Simulation summary

[r2SCAN] Na2BaSnS4 in I-42m (remark: without LO-TO splitting): highest-frequency Γ mode without LO–TO splitting = 346 cm-1
[Boltzmann equation in PBEsol] ErRhO3 in Pnma, temperature: 300: PBEsol-BTE ⟨κ_lat⟩ at 300 K = 2.62 W m-1 K-1, lattice thermal conductivity along the least conductive direction at 300 K (BTE, PBEsol) = 2.14 W m-1 K-1, max/min anisotropy ratio of κ_lat at 300 K from Boltzmann transport calculations using the PBEsol functional = 1.37, average phonon linewidth-to-frequency ratio at 300 K from the Boltzmann transport equation with PBEsol = 4.9 %, fraction of lattice thermal conductivity due to wave-like tunneling at 300 K from the Boltzmann transport equation with PBEsol = 18 %
[r2SCAN] CsKHfCl6 in P63mc: ρ_calc = 3.48 g cm⁻³, energy relative to competing phases = 14 meV per atom, cohesive energy of the solid = 4.03 eV per atom
[PBEsol] PbThSe in P4/nmm: average volume per atom = 26.6 Å3/atom
[r2SCAN] ScOsP in P-62m: formation enthalpy = -1.09 eV per atom
[PBEsol, quasi-harmonic to first order] LiPd2Ga3 in P-3m1: average linear thermal expansion coefficient at 300 K (PBEsol) = 18.7 ppm/K, thermodynamic Gruneisen parameter γth from PBEsol at T = 300 K = 2.30, PBEsol thermal pressure coefficient at 300 K = 6.29 MPa/K
[r2SCAN] Ra2TiSnO6 in P63mc: ρ_calc = 7.94 g cm⁻³, energy relative to competing phases = 21 meV per atom, cohesive energy of the solid = 5.60 eV per atom
[harmonic phonons (r2SCAN, with PBEsol's Born charges)] monoclinic CuF2 in P21/c: softest optical mode frequency at the Γ point (r2SCAN, negative for an unstable mode) = 67 cm-1, r2SCAN wavenumber of the highest optical mode at Γ excluding the non-analytical term = 538 cm-1, r2SCAN minimum phonon frequency ω_min over cell-doubling modes (< 0 if imaginary) = 71 cm-1, phonon ω_min (r2SCAN, negative if imaginary, else 0) = 0 cm-1, highest phonon frequency calculated with r2SCAN = 562 cm-1, average phonon frequency (r2SCAN) = 270 cm-1
[PET-OMATPES, in a cluster expansion on structures that the potential relaxed and DFT didn't] SrNiPt2Al2 in Cmmm, pair: Ni Pt: order–disorder temperature TOD from a cluster expansion (CE) of ML-potential energies = 517 K, temperature of complete disorder from a cluster expansion fitted to a machine-learned potential = 527 K, antisite fraction at 1000 K from an MLIP-based cluster expansion = 66.7 %, cluster-expansion ordering energy based on a machine-learned interatomic potential = 20 meV per atom
[r2SCAN] In2SbTe in P4/mmm: width of the hyperbolic energy window = 0.00 eV, C*ab = 2, perceptual lightness L* = 83, color coordinate a* = -2, CIELAB yellow-blue coordinate b* = 0.00, smallest principal plasma frequency ħω_p = 5.82 eV
[r2SCAN] Ba4PtSe3 in R-3m: electronic dielectric constant = 5.68
[DD-r2SCANH with spin-orbit coupling] BaC4O4 in I4/mcm: difference between the lowest direct and fundamental band gaps (E_dir − Eg) in DD-r2SCANH = 0.11 eV
[HSE06] Cs2S2O3·H2O in C2/m: theoretical Eg = 5.59 eV
[r2SCAN] AgCuSe in P4/nmm: average volume per atom = 17.6 Å3/atom [observed: AgCuSe (Pmmn): volume 17.57 Å³/atom (diffraction)]
[r2SCAN] LuPdAu2 in P4/mmm: theoretical Eg = 0.00 eV
[r2SCAN] Ta2GeC in P6_3/mmc: Fermi velocity (RMS average) = 6.48 10⁵ m/s
[r2SCAN] Lu2BiThO4 in P4/mmm: net magnetization = 0.00 μ_B/atom
[r2SCAN, averaged at 300 K] Sn2SiSe4 in Pc: mean hole effective mass mh* = 0.33 m₀
[HSE06] YPtSb in F-43m: theoretical Eg = 0.87 eV [observed: band gap 0.16 eV (high-temperature resistivity)]
[r2SCAN] GaAsP2O8 in C2/c: net magnetization = 0.00 μ_B/atom
[r2SCAN+rVV10] Ta2Si3Te in Cmcm: theoretical Eg = 0.00 eV
[r2SCAN, of the electrons alone] LuOI in Cmcm: Δn = 0.243, refractive index (RI) = 1.923
[r2SCAN] BaPt2 in P6/mmm: net magnetization = 0.00 μ_B/atom
[PBEsol with the coupling to phonons] CaZn5 in P6/mmm: Sommerfeld constant γ = 6.52 mJ/(mol K²)